Calculated properties

PET-MAD-S 1.6 (machine-learned potential) gives Mg₂NF (space group R3̄m) a volume of 10.9 Å³ per atom. In experiments on Mg2NF (I41/amd), the volume is 11.00 Å³/atom (diffraction).
GGA-PBEsol gives Ti₂CuAg₃ (space group P6̄m2) ((112̄0) biaxial strain, ε = +1.5%) a computed band gap of 0.00 eV.
LAK predicts that AuPt₂ (space group P3̄m1) has a volume of 17.0 Å³ per atom.
r2SCAN+rVV10 predicts that LuTaN₂ (space group P6₃/mmc) has a computed band gap of 0.00 eV.
HSE gives Ca2MgAl2Se6 (space group P1) a computed band gap of 2.73 eV.
Stillinger-Weber (force field) predicts that Cd₃ZnSTe₃ (space group Amm2) has a volume of 29.9 Å³ per atom.
HSE gives Al2Ga2SbAs3 (space group Pmm2) (+1.5% biaxial strain in the (001) plane) a computed band gap of 1.21 eV.
mBEEF predicts that ZnAl2O4 spinel (space group Fd-3m) (-0.75% uniaxial strain along [110]) has an energy relative to the unstrained cell of 0.494 meV/atom and a uniaxial stress, positive in tension of -2.139 GPa.